LDA predicts that A15 V3As (Pm-3n) (+1.5% biaxial strain in the (110) plane) has a theoretical energy band gap of 0.0 eV. When unstrained V3As (A15, Pm-3n) is measured, the band gap is 0 eV (a metal, no gap).
GGA-PBE gives Sc3GaGe (Pm-3m) a theoretical energy band gap of 0.0 eV.
LDA gives CdGa₂S₄ (Fd3̄m) (using the CdAl₂S₄ cell parameters) a theoretical energy band gap of 1.5 eV. Experiment gives unstrained CdGa2S4 (defect chalcopyrite, I-4) a band gap of 3.44 eV (298 K).
GGA-PBE predicts that a two-dimensional crystal of BiSbSe₃ (uniaxial strain of +2% parallel to the shortest primitive vector) has a theoretical energy band gap of 0.5 eV.
PBE+D3(BJ) gives GeO₂ (P6₃/mmc) a theoretical energy band gap of 2.8 eV. When GeO2 (rutile, P42/mnm) is measured, the band gap is 4.68 eV (10 K, optical absorption).
GGA-PBE gives TiGeO₄ (Pnc2) (using the SnGeO₄ cell parameters) a theoretical energy band gap of 2.0 eV.
PBEsol+D3(BJ) predicts that InAlN₂ (P3m1) has a theoretical energy band gap of 0.3 eV. In experiments on Al0.5In0.5N (alloy, wurtzite, P63mc), the optical gap is 2.56 eV (film, sputtered on sapphire, degenerate n-type 10^20-10^21 cm-3, Burstein-Moss shifted).
WC predicts that ScInN2 (R-3m) (+2% biaxial strain in the (0001) plane, other dimensions held) has a theoretical energy band gap of 1.6 eV.